Formula	Symmetry	measured	Functional	Remark	Magnetic moment [μB/atom]
ferrite (elemental iron)	-	saturation moment per atom = 2.22 μB (from saturation magnetisation)	LDA	-	2.0
beta-iron disilicide	-	-	r2SCANh	-	0.0
KEuGeS4	P21	-	r2SCAN+D3	-	0.9
L10 iron platinum	P4/mmm	net moment = 1.7 μB/atom	HSE06+D3	-	1.8
C15 LaPt2	-	-	HSE06	-	0.0
BiMn2O5	Pbam	-	r2SCAN+D3	in its own antiferromagnetic order	0.0
fcc calcium metal	Fm-3m	-	vdW-DF-cx	-	0.0
alpha-chromium sesquioxide	-	-	r2SCAN+D3	in its own antiferromagnetic order	0.0
B35 iron monogermanide	-	FeGe (B20, P213): saturation moment per atom = 0.5 μB (bulk, field-saturated helimagnet)	rVV10	in its own antiferromagnetic order	0.0
BaMn2Sb2	I4/mmm	-	r2SCAN+D3	D3 may have made this false; in its own antiferromagnetic order	0.0
cubic GaV4S8	-	saturation moment per atom = 0.062 μB	PBE+U	-	0.5
FeO	Fm-3m	-	BEEF-vdW	in its own antiferromagnetic order	0.0
wolframite nickel tungsten oxide	-	-	revPBE	in its own antiferromagnetic order	0.0
dithorium trisulfide	Pnma	-	SCAN	-	0.0
TmNi2B2C	I4/mmm	-	r2SCAN0	4f moments left out	0.0
hcp lutecium	-	-	revPBE	-	0.0